Calculations on Fe6InSb [P4/mmm] with PBEsol yield a V/N of 13.1 Å^3/atom.

Calculations on Ga7Sb3As4 [R3m] with BLYP (remark: doubtful: it includes the strain energy of another functional's geometry) yield an enthalpy of formation of -0.25 eV/atom.

With r²SCAN+rVV10, we obtain for Ge2H2Cl4 [P21/c] a computed minimum direct band gap of 4.528 eV.

Calculations on B2 uranium monoarsenide with r2SCAN yield a C12 of 58.34 GPa, a C44 of 25.87 GPa, a maximum local spin moment of 2.586 μB, a Voigt-Reuss-Hill Poisson ratio ν_VRH of 0.335, a longitudinal wave speed c_L in a polycrystal of 3.610 km s⁻¹ and an aggregate shear-wave velocity V_S of 1.800 km s⁻¹. Measurements on UAs (Fm-3m) find an ordered moment of 2.2 μB (for U).

With HISS, we obtain for 2H-aluminium nitride (shear strain of +1.12% between the [112̄0] and [11̄00] directions) an electron effective mass m* of 0.33 m_0.

With PET-OMat-S (machine-learned potential), we obtain for orthorhombic TiNi₃ [Pmmn, orthorhombic] a V/N of 11.7 Å^3/atom. In the lab, TiNi3 (P63/mmc) shows a volume of 11.67 Å³/atom (diffraction).

Calculations on tetragonal Cs₂GaH₄F [P4/mmm, tetragonal] with HSE06 yield a computed minimum direct band gap of 2.458 eV and a 50th-percentile optical transition energy of 9.605 eV.

Calculations on orthorhombic Hf₂OF₅ [Immm, orthorhombic] with PBEsol yield an average DOS within approximately ±0.2 eV of the Fermi level of 0.388 states/eV per atom.

Calculations on tetragonal lanthanum diantimonide (LaSb₂) [P4/nmm, tetragonal] with rVV10 (remark: doubtful: it includes the strain energy of another functional's geometry) yield an enthalpy of formation of -0.70 eV/atom. Experiment gives LaSb2 (Cmce) a formation enthalpy of -276 kJ/mol, or -0.954 eV/atom (300 K, direct-reaction isoperibol calorimetry).

With AM05, we obtain for cubic Cs₄MoS₄ [P4̄3m, cubic] a maximum local spin moment of 1.383 μB.

Calculations on orthorhombic LiMoPO [Pmma, orthorhombic] (biaxially strained by +1.2% in the (100) plane) with PBEsol+DMFT yield a maximum long-time d-shell magnetic moment in the paramagnetic phase of 0.675 μB, a largest instantaneous d-shell magnetic moment of 1.858 μB and a quasiparticle mass renormalization of 1.638.

Calculations on tetragonal YCrPd₆ [P4/mmm, tetragonal] with LDA (remark: not the ground state) yield a M_orb for the most magnetic atomic species of 0.016 μB, a Voigt-Reuss-Hill Poisson ratio ν_VRH of 0.332, a longitudinal wave speed c_L in a polycrystal of 5.020 km s⁻¹, an aggregate shear-wave velocity V_S of 2.519 km s⁻¹ and a Debye temperature (elastic) of 341.5 K.

With r2SCAN, we obtain for tetragonal Sr₂Sc₂O₅ [P4/mmm, tetragonal] an electron effective mass m* of 0.76 m_0.

Calculations on tetragonal CdMnOS [P4/nmm, tetragonal] with r2SCAN (remark: not the ground state) yield an enthalpy of formation of -1.22 eV/atom.

With r2SCAN, we obtain for ScGaO3 [P63/mmc] (on the lattice of ScInO3) an electron effective mass m* of 0.27 m_0.

With SevenNet-l3i5 (machine-learned potential), we obtain for tetragonal Ca₂FeO₃Cl [P4/nmm, tetragonal] (+2% (001) biaxial strain, out-of-plane dimension fixed) an E_strained − E_unstrained of 8.222 meV atom⁻¹ and a mean biaxial stress (tension positive) of 4.202 GPa.